Simulation summary

barium fluoride (BaF2) (P4/nmm, No. 129), [110] axis strained uniaxially by -1.5% by GGA-PBEsol => strain energy per atom 0.520 meV per atom, stress along the uniaxial loading direction (positive for tension) -0.642 GPa
K3AgH4 (Imm2, No. 44) by GGA-PBEsol (remark: without LO-TO splitting) => maximum zone-center phonon frequency (no LO-TO splitting) 1434 cm-1
AgC5N6H3 (P21/c, No. 14), [001] axis strained uniaxially by +2.4% by DFT-LDA => cell volume per atom 10 Å3/atom [experiment: unstrained AgC5N6H3 (P21/c): volume 10.72 Å³/atom (273 K, diffraction)]
Co3PdNi4 (C2/m, No. 12), ε_biax = +1% in the (100) plane by GGA-PBEsol => cell volume per atom 11 Å3/atom
MgPd2Ag (Fm-3m, No. 225) by GGA-PBEsol => N(E) within ~0.2 eV of EF 0.197 states/eV per atom, total energy with respect to the P4/mmm structure 12.70 meV per atom
CdSnAsSb (Cc, No. 9), [001] axis strained uniaxially by -2% by mBJ (remark: doubtful: the gap is so narrow that the bands may be crossed or inverted) => calculated minimum direct energy gap 0.088 eV
TiMnTe4 (P-3m1, No. 164), ε_biax = -1.5% in the (0001) plane by vdW-DF-cx => N(E) within ~0.2 eV of EF 0.640 states/eV per atom, spin polarization around the Fermi energy -7.65 %, largest single-site spin moment (m_max) 2.869 μ_B
BaIn2O4 (R-3m, No. 166) by r2SCAN+D3(BJ) (remark: doubtful: two programs disagree under rev-vdW-DF2) => calculated minimum direct energy gap 1.666 eV [experiment: BaIn2O4 (monoclinic, P21/c): band gap 2.8 eV (powder, diffuse reflectance)]
C16H48Ge4Ga2P2 (P-1, No. 2) by BLYP+D3(BJ) (remark: doubtful) => harmonic mean of the directional hole effective masses 4.308 m_e
MoRuCu (I4mm, No. 107) by GGA-PBEsol => N(E) within ~0.2 eV of EF 0.917 states/eV per atom, average vF 2.506 10⁵ m/s
ScHfTi5Nb (Amm2, No. 38) by r²SCAN => cell volume per atom 19 Å3/atom
Ba2LaCoO6 (Fm-3m, No. 225), ε_biax = -1% in the (001) plane by GAM => cell volume per atom 15 Å3/atom
greenockite (cadmium sulfide), (10-10) in-plane biaxial strain of +2%, no out-of-plane cell relaxation by MACE-MPA-0 (machine-learned potential) => strain energy per atom 7.188 meV per atom, average in-plane stress (σxx + σyy)/2 (tensile > 0) 2.103 GPa
Hf2ZrTiO8 (Pm), +3% uniaxial strain along [001], other dimensions held by r²SCAN => conduction-band effective mass 1.55 m_e
PtSn4 (Ccce, No. 68), [100] axis strained uniaxially by +0.5% by HSE12 => N(E) within ~0.2 eV of EF 0.211 states/eV per atom, strain energy per atom 0.243 meV per atom, stress along the uniaxial loading direction (positive for tension) 0.727 GPa
Mg3CoO6 (R-3, No. 148), keeping the Mg3IrO6 lattice by r²SCAN (remark: doubtful: the cells may be in different spin or electronic states, so their differences needn't come from the stated change) => N(E) within ~0.4 eV of EF 0.528 states/eV per atom